Simulation summary

When PdB (palladium boride) (space group P-3m1) is calculated with LDA, the mean atomic volume is 10.6 Å³ per atom.
We ran HSE on TiRhCoZn intermetallic (space group F-43m) (under 20 GPa pressure) and found that its mean atomic volume is 11.9 Å³ per atom.
We ran rigid-ion Morse (force field) on LiScSn2O6 (lithium scandium tin oxide) (space group R3) (uniaxially strained by -2.4% along [0001]) and found that its mean atomic volume is 11.4 Å³ per atom.
When CaCdCu4O6 (calcium cadmium copper oxide) (space group Pmm2) is calculated with HSE, the mean atomic volume is 12.2 Å³ per atom.
We ran r²SCAN on LiCd2InS4 (space group I-42m) and found that its mean atomic volume is 24.1 Å³ per atom.
When Ti5MoAu2 intermetallic (space group P-4m2) is calculated with PET-OMat-S (machine-learned potential), the mean atomic volume is 16.5 Å³ per atom.
We ran PET-MAD-S 1.6 (machine-learned potential) on Au2AgAl intermetallic (space group P4/mmm) and found that its mean atomic volume is 16.7 Å³ per atom.
When ZnSnF6 (zinc tin fluoride) (space group R-3) is calculated with GGA-PBEsol, the mean atomic volume is 13.7 Å³ per atom. Measurements on ZnSnF6 (R-3) find a volume of 13.55 Å³/atom (diffraction).
We ran GGA-PBEsol on Rb2ThAu2Te4 (space group C2/m) and found that its mean atomic volume is 34.5 Å³ per atom.
When MoIr2Si2 (molybdenum iridium silicide) (space group P-3m1) is calculated with r²SCAN, the mean atomic volume is 14.7 Å³ per atom.
We ran OFR2 on ordered Ta0.2Nb0.8N (space group Amm2) and found that its mean atomic volume is 10.8 Å³ per atom.
When ordered Mo0.5W0.5N2 (space group Pmm2) is calculated with r2SCAN+rVV10+SOC, the mean atomic volume is 9.4 Å³ per atom.